r²SCAN run on NaFeNbS3 (P21/m) finished: mean atomic volume = 19 Å³/atom
r²SCAN run on PtCu5Al2 (Pbam) finished: hyperbolic window width = 0.00 eV, mean imaginary dielectric constant ε₂ due to interband transitions at wavelengths of 800 to 2500 nm = 38
r2SCAN+rVV10 run on BaSrTiS4 (P21/m) finished: energy spacing of the two uppermost valence bands = 0.06 eV
r2SCAN+rVV10 shifted to the HSE06 gap run on AuAt (C2/m) finished: static index of refraction (electronic only) = 2.82, optical dielectric constant = 7.95, optical constant n at 589 nm = 3.25, double refraction at long wavelengths = 0.170, birefringence at 589 nm = 0.482, E_onset (direct absorption, α = 1/μm) = 1.68 eV
r2SCAN+U run on iron orthovanadate-IV finished: mean atomic volume = 10 Å³/atom [measured: FeVO4 (Cmcm): volume = 11.86 Å³/atom (diffraction)]
r²SCAN run on ScZr2AlC (P4/mmm) finished: CIELAB lightness = 77, CIELAB a* = 1, b* value = -7, metric chroma C*ab = 7
r2SCAN+rVV10 run on FrEuBr3 (Cmcm) finished: hull distance = 12 meV/atom, ρ = 5.35 g cm⁻³, DFT+SOC formation energy = -2.196 eV per atom
r²SCAN run on La2Rh5B4 (Fmmm) finished: plasma frequency ωp = 2.68 eV, Fermi velocity vF (rms) = 3.38 ×10⁵ m/s, interconnect figure of merit ρλ = 24.6 ×10⁻¹⁶ Ω m², minimum plasma energy ħω_p = 1.81 eV, Drude plasma energy (maximum over directions) = 3.64 eV, product of bulk resistivity and mean free path (ρ0λ) along the optimal axis = 14.6 ×10⁻¹⁶ Ω m²
r2SCAN+U+rVV10 run on MnInIBr2 (P21/m) finished: hull distance = 107 meV/atom, ρ = 4.37 g cm⁻³, DFT+SOC formation energy = -0.848 eV per atom
r²SCAN run on Mn3FeRh2As3 (Amm2) finished: avg. Bader vol. (Mn) = 11.4 Å^3, avg. Bader vol. (Fe) = 12.0 Å^3, avg. Bader vol. (Rh) = 16.9 Å^3, avg. Bader vol. (As) = 17.8 Å^3
r²SCAN run on KCuPuS3 (Cmcm) finished: elastic constant C11 = 99.3 GPa, elastic constant C12 = 17.7 GPa, elastic constant C13 = 13.8 GPa, elastic constant C22 = 39.0 GPa, elastic constant C23 = 14.9 GPa, elastic constant C33 = 114 GPa
r²SCAN run on Zr5Ge3 (P63/mcm) finished: mean imaginary dielectric constant ε₂ due to interband transitions at wavelengths of 800 to 2500 nm = 27
r²SCAN run on BiAmV2O8 (I-4m2) finished: number of electrons in occupied 6s states per Bi atom = 1.8, barycentre of the filled part of the Bi 6s band referenced to the valence band edge Ev = -9.11 eV, number of electrons in occupied 6p states per Bi atom = 1.1, barycentre of the filled part of the Bi 6p band referenced to the valence band edge Ev = -5.70 eV, number of electrons in occupied 6d states per Am atom = 1.1, barycentre of the filled part of the Am 6d band referenced to the valence band edge Ev = -4.61 eV
r²SCAN run on Na2TlIn6 (R-3m) finished: ε2^inter(0.5 eV) = 93, ε2^inter(0.75 eV) = 66, ε2^inter(1 eV) = 69, ε2^inter(1.25 eV) = 51, ε2^inter(1.5 eV) = 47, ε2^inter(2 eV) = 19
r²SCAN run on CaPd3 (R-3m) finished: Ca 3d contribution to N(EF) in states per eV per Ca atom = 0.11, Pd 4d contribution to N(EF) in states per eV per Pd atom = 0.85
HSE06 run on CeBr2Cl (Cmcm) finished: calculated minimum vertical gap between the valence and conduction bands = 4.23 eV
r2SCAN+U+rVV10 run on K4TlMn3Br12 (Im-3m) finished: mean atomic volume = 32 Å³/atom
r2SCAN+U run on Magnéli phase Ti7O13 finished: net magnetic moment μ = 0.1 μB per atom
r²SCAN run on BaCo2Al3 (Cmcm) finished: NN Co–Al separation = 2.49 angstrom, NN Ba–Al separation = 3.34 angstrom
r²SCAN run on VNi9Si2 (P4/mmm) finished: Curie–Weiss temperature = 36 K
r²SCAN run on Mg2Ag2Zn (C2/m) finished: hyperbolic window width = 0.00 eV, mean imaginary dielectric constant ε₂ due to interband transitions at wavelengths of 800 to 2500 nm = 16
HSE06 run on C4H6N6O6 (P-1) finished: calculated band gap = 3.1 eV
r²SCAN run on Ba6Si2Bi (Immm) finished: net magnetic moment μ = 0.1 μB per atom
r²SCAN run on HfCu2Al5 (I4/mmm) finished: density of electronic states at εF = 0.25 per eV per atom